gray antimony (Sb) | revPBE+D3 | mean atomic volume: 28.8 Å3/atom [observed: volume = 30.14 Å³/atom (diffraction)]